Computed values

We ran revPBE on CrTe2 [Pa-3] (spins ferromagnetic) and found that its net magnetic moment μ is 0.8 μ_B/atom. Experiment gives CrTe2 (P-3m1) a saturation moment per atom of 0.7 μB (magnetisation).

When CdRhGe3 [I4mm] is calculated with LAK (remark: doubtful: it includes the strain energy of another functional's geometry), the ΔHf is 0.0 eV/atom.

We ran PBE on Al4PAs3 [Fmm2, orthorhombic] and found that its theoretical energy band gap is 1.4 eV.

We ran PBE+D3(BJ) on Al4Se3S [P3m1] and found that its C13 is 9.68 GPa, its C33 is 37.43 GPa and its C44 is 8.56 GPa.

We ran LDA on Al2O2Se [I4/mmm, tetragonal] and found that its D(E) averaged from about 0.2 eV below to about 0.2 eV above EF is 0.134 states/eV per atom.

When LiCr3O8 [Pnnm] is calculated with r2SCAN (remark: not the ground state; doubtful), the reciprocal of the direction-averaged inverse hole effective mass is 2.289 mₑ.

When PbCaSn2O6 [P4/mmm, tetragonal] is calculated with LDA, the ΔHf is -2.0 eV/atom.

We ran PBEsol on Sc2GaAlO6 [R3, rhombohedral] and found that its conduction-band effective mass is 0.63 mₑ.

When YNb [Cm, monoclinic] (uniaxial strain ∥ [100]: -2%) is calculated with PBE, the largest Nb–ligand distance in the first coordination shell is 3.357 Å and the mean ε_trans is 0.875 %.

We ran PBE on SiC [P6_3/mmc, hexagonal] (uniaxial strain ∥ [11-20]: -1%) and found that its c-axis length is 4.757 Å, its calculated density is 3.951 g/cm3, its mean nearest-neighbour (NN) spacing is 2.031 Å, its shortest bond length from C to its first coordination sphere is 2.031 Å, its largest C–ligand distance in the first coordination shell is 2.044 Å and its mean ε_trans is 0.120 %. In experiments on unstrained SiC (4-layer polytype, P63mc), the density is 3.21 g/cm³ (ceramic, sintered, mixed 4H/6H, powder with 0.6 wt% O).

We ran HSE06 on a 2D form of YCl3 and found that its electron affinity (EA) is 2.8 eV.

When Rb2Pd3Te4 [Fddd, orthorhombic] (uniaxial strain ∥ [100]: +2%) is calculated with PBE, the largest Te–ligand distance in the first coordination shell is 2.658 Å and the mean ε_trans is -0.795 %.

When TiSiO4 [F-43m] (+0.75% biaxial strain in the (001) plane) is calculated with LAK, the theoretical direct gap Eg,dir is 4.750 eV.

We ran PBE on TiNiSi4 [Amm2, orthorhombic] (at p = 2 GPa) and found that its largest Ni–ligand distance in the first coordination shell is 2.742 Å and its volumetric strain is -1.708 %.

We ran r2SCAN on CuAu-type InGaP2 (remark: without LO-TO splitting) and found that its ω_max(Γ) is 345 cm^-1. In experiments on InGaP2 (alloy, F-43m), the highest zone-centre phonon is 372 cm⁻¹ (infrared transmission).

We ran PBEsol on PdPt3Si4 [Amm2, orthorhombic] (uniaxial strain ∥ [010]: +2%) and found that its a is 3.365 Å, its b-axis lattice constant is 6.895 Å, its c-axis length is 9.875 Å, its calculated density is 11.65 g/cm3, its mean nearest-neighbour (NN) spacing is 2.428 Å and its shortest bond length from Pd to its first coordination sphere is 2.433 Å.